Calculated properties

DFT (PBEsol) run on Al4CoNiRu2 [P4/mmm, tetragonal] finished: optical reflectivity at a wavelength of 589 nm = 46.53 %, refractive index at a wavelength of 589 nm = 2.298, optical constant k at λ = 589 nm = 2.513, refractive index at a wavelength of 193 nm = 2.437, optical constant k at λ = 193 nm = 1.787
DFT (PBEsol) run on BaCuZn2 [Cmcm, orthorhombic] finished: optical reflectivity at a wavelength of 589 nm = 60.10 %, refractive index at a wavelength of 589 nm = 1.794, optical constant k at λ = 589 nm = 3.190, refractive index at a wavelength of 193 nm = 0.828, optical constant k at λ = 193 nm = 1.426
MS2 run on graphite (carbon) [P63/mmc, hexagonal], -0.75% [1-100] uniaxial strain finished: optical reflectivity at a wavelength of 589 nm = 27.39 %, refractive index at a wavelength of 589 nm = 2.521, optical constant k at λ = 589 nm = 1.221, refractive index at a wavelength of 193 nm = 0.782, optical constant k at λ = 193 nm = 0.628 [experimental value: unstrained C (graphite, P63/mmc): refractive index 2.52 (at 550 nm, ellipsometry)]
r2SCAN meta-GGA run on Al2B6Sc [P6/mmm, hexagonal] finished: optical reflectivity at a wavelength of 589 nm = 41.74 %, refractive index at a wavelength of 589 nm = 2.796, optical constant k at λ = 589 nm = 2.188, refractive index at a wavelength of 193 nm = 2.261, optical constant k at λ = 193 nm = 2.545
BEEF-vdW run on Pd3Ge [Pmmn] finished: optical reflectivity at a wavelength of 589 nm = 58.11 %, refractive index at a wavelength of 589 nm = 2.438, optical constant k at λ = 589 nm = 3.385, refractive index at a wavelength of 193 nm = 1.461, optical constant k at λ = 193 nm = 1.815
r2SCAN meta-GGA run on chalcopyrite cadmium tin arsenide [I-42d, tetragonal] finished: optical reflectivity at a wavelength of 589 nm = 38.47 %, refractive index at a wavelength of 589 nm = 3.405, optical constant k at λ = 589 nm = 1.652, refractive index at a wavelength of 193 nm = 1.292, optical constant k at λ = 193 nm = 2.245 [experimental value: refractive index 3.7 (experimental value quoted from a compilation)]
HSE06 hybrid DFT run on anatase titania, -0.5% [100] uniaxial strain (remark: doubtful: two programs disagree under PBEsol) finished: optical reflectivity at a wavelength of 589 nm = 14.99 %
DFT (PBEsol) run on Bi2Ir2O7 [Fd-3m], +0.75% biaxial strain in the (111) plane finished: optical reflectivity at a wavelength of 589 nm = 16.96 %, refractive index at a wavelength of 589 nm = 2.325, optical constant k at λ = 589 nm = 0.378, refractive index at a wavelength of 193 nm = 1.722, optical constant k at λ = 193 nm = 1.627
DFT (PBEsol) run on B19 PtTi, +1.5% [010] uniaxial strain finished: optical reflectivity at a wavelength of 589 nm = 49.18 %, refractive index at a wavelength of 589 nm = 3.372, optical constant k at λ = 589 nm = 2.725, refractive index at a wavelength of 193 nm = 1.508, optical constant k at λ = 193 nm = 2.511
r2SCAN meta-GGA run on CoNi2Ta [Amm2, orthorhombic], -1.5% equibiaxial strain in (001) finished: optical reflectivity at a wavelength of 589 nm = 60.74 %, refractive index at a wavelength of 589 nm = 4.721, optical constant k at λ = 589 nm = 3.920, refractive index at a wavelength of 193 nm = 1.339, optical constant k at λ = 193 nm = 2.642
r2SCAN meta-GGA run on AgCMnSc2 [P4/mmm, tetragonal], shear strain of +0.75% between the [001] and [110] directions finished: optical reflectivity at a wavelength of 589 nm = 38.68 %, refractive index at a wavelength of 589 nm = 2.583, optical constant k at λ = 589 nm = 2.002, refractive index at a wavelength of 193 nm = 1.545, optical constant k at λ = 193 nm = 1.877
DFT (PBEsol) run on AuGa2PSe2 [I-4m2] finished: optical reflectivity at a wavelength of 589 nm = 32.84 %, refractive index at a wavelength of 589 nm = 3.473, optical constant k at λ = 589 nm = 0.823, refractive index at a wavelength of 193 nm = 1.876, optical constant k at λ = 193 nm = 2.611
r2SCAN meta-GGA run on AgBr4Cu2 [P-42m, tetragonal], 1 GPa finished: optical reflectivity at a wavelength of 589 nm = 6.016 %, refractive index at a wavelength of 589 nm = 1.641, optical constant k at λ = 589 nm = 0.098, refractive index at a wavelength of 193 nm = 2.304, optical constant k at λ = 193 nm = 0.663
DFT-LDA run on HfSn2 [Cmcm, orthorhombic] finished: optical reflectivity at a wavelength of 589 nm = 57.68 %, refractive index at a wavelength of 589 nm = 4.116, optical constant k at λ = 589 nm = 3.568, refractive index at a wavelength of 193 nm = 0.745, optical constant k at λ = 193 nm = 2.756
r2SCAN meta-GGA run on Ti3Nb3Ge2Si [P-62m] finished: optical reflectivity at a wavelength of 589 nm = 62.88 %, refractive index at a wavelength of 589 nm = 3.161, optical constant k at λ = 589 nm = 4.092, refractive index at a wavelength of 193 nm = 1.934, optical constant k at λ = 193 nm = 2.366
r2SCAN meta-GGA run on Ag3CuBr8 [R-3m], at 1 GPa finished: optical reflectivity at a wavelength of 589 nm = 34.41 %, refractive index at a wavelength of 589 nm = 1.038, optical constant k at λ = 589 nm = 1.475, refractive index at a wavelength of 193 nm = 2.172, optical constant k at λ = 193 nm = 0.648
TM run on Ag5Mg4Ta [P4/mmm, tetragonal] (remark: doubtful: it relaxed to a cell whose proportions differ from the given one's by over 8%) finished: optical reflectivity at a wavelength of 589 nm = 70.61 %, refractive index at a wavelength of 589 nm = 2.255, optical constant k at λ = 589 nm = 4.482, refractive index at a wavelength of 193 nm = 0.876, optical constant k at λ = 193 nm = 1.460
rSCAN run on Mo6NbRu [P4/mmm, tetragonal] finished: optical reflectivity at a wavelength of 589 nm = 64.48 %, refractive index at a wavelength of 589 nm = 3.967, optical constant k at λ = 589 nm = 4.472, refractive index at a wavelength of 193 nm = 0.929, optical constant k at λ = 193 nm = 3.281
DFT (PBEsol) run on Ag3Nb [P4/nmm, tetragonal], -0.5% [001] uniaxial strain finished: optical reflectivity at a wavelength of 589 nm = 66.78 %, refractive index at a wavelength of 589 nm = 2.163, optical constant k at λ = 589 nm = 4.005, refractive index at a wavelength of 193 nm = 0.966, optical constant k at λ = 193 nm = 1.777
DFT (PBEsol) run on CuGaSe4Zn2 [Amm2, orthorhombic] finished: optical reflectivity at a wavelength of 589 nm = 27.14 %, refractive index at a wavelength of 589 nm = 3.036, optical constant k at λ = 589 nm = 0.615, refractive index at a wavelength of 193 nm = 1.748, optical constant k at λ = 193 nm = 2.432
MS2 run on O6Pb2RuTa [P4/mmm, tetragonal] finished: optical reflectivity at a wavelength of 589 nm = 27.56 %, refractive index at a wavelength of 589 nm = 3.183, optical constant k at λ = 589 nm = 0.279, refractive index at a wavelength of 193 nm = 2.120, optical constant k at λ = 193 nm = 1.774
revTPSS run on MoS4Ta [P-6m2, hexagonal] finished: optical reflectivity at a wavelength of 589 nm = 33.61 %, refractive index at a wavelength of 589 nm = 3.659, optical constant k at λ = 589 nm = 0.581, refractive index at a wavelength of 193 nm = 2.042, optical constant k at λ = 193 nm = 2.117
DFT (PBEsol) run on PdRuSi [P4/nmm, tetragonal], at the lattice parameters of CoPdSi finished: optical reflectivity at a wavelength of 589 nm = 47.81 %, refractive index at a wavelength of 589 nm = 2.163, optical constant k at λ = 589 nm = 2.564, refractive index at a wavelength of 193 nm = 1.843, optical constant k at λ = 193 nm = 1.794
DFT (PBEsol) run on Al3TaTi2 [Cmmm, orthorhombic], -3.6% [100] uniaxial strain finished: optical reflectivity at a wavelength of 589 nm = 51.77 %, refractive index at a wavelength of 589 nm = 3.148, optical constant k at λ = 589 nm = 2.984, refractive index at a wavelength of 193 nm = 1.903, optical constant k at λ = 193 nm = 2.810